Computed values

| crystal | space group | case | method | remark | result | expt. |
|---|---|---|---|---|---|---|
| Ag2AuGaF6 | C2/m | - | PET-MAD-S 1.6 (machine-learned potential) | - | bulk modulus 57 GPa | - |
| Ni2Ag4Cu3Sn3 | P3m1 | - | PET-OMat-S (machine-learned potential) | - | formation energy 0.09 eV/atom | - |
| FeNi3 | P4/mmm | - | EAM (force field) | not the ground state | volume 11.1 Å³/atom | FeNi3 (Pm-3m): volume 11.14 Å³/atom (diffraction) |
| CeNiAs2 | P4/nmm | - | r2SCAN | - | density of states within about 0.2 eV of the Fermi level 1.037 states/eV per atom; spin polarisation near the Fermi level -54.20 %; largest spin moment on one atom 0.352 μB | - |
| brookite TiO2 | Pbca | +1.8% shear strain between [001] and [100] | PBEsol | - | mean electron effective mass 1.42 m_e | unstrained TiO2 (anatase, I41/amd): electron mass 1 m_e (single crystal) |
| alpha-cristobalite GeO2 | P41212 | -2.4% uniaxial strain along [110], other dimensions held | MACE-MPA-0 (machine-learned potential) | - | energy relative to the unstrained cell 1.184 meV/atom; uniaxial stress, positive in tension -1.009 GPa | - |
| Ca3AlNSb2 | Immm | - | HSE06 | doubtful: it includes the strain energy of another functional's geometry | formation energy -0.92 eV/atom | - |
| V11Mn | Immm | - | optB88-vdW | - | theoretical band gap 0.00 eV | - |
| Fe2Co3Pd4 | C2/m | - | SevenNet-0 (machine-learned potential) | doubtful: it relaxed to a cell whose proportions differ from the given one's by over 8% | lowest optical phonon at the zone centre (negative if imaginary) 71.45 cm⁻¹ | - |
| NaInMoF6 | P312 | - | PET-OMat-S (machine-learned potential) | without LO-TO splitting | highest zone-center phonon frequency 537 cm-1 | - |
| Ca2SOCl2 | C2 | - | rev-vdW-DF2 | - | volume 22.5 Å³/atom | - |
| CdSnBi2 | P4/mmm | - | PET-OMat-S (machine-learned potential) | - | volume 29.3 Å³/atom | - |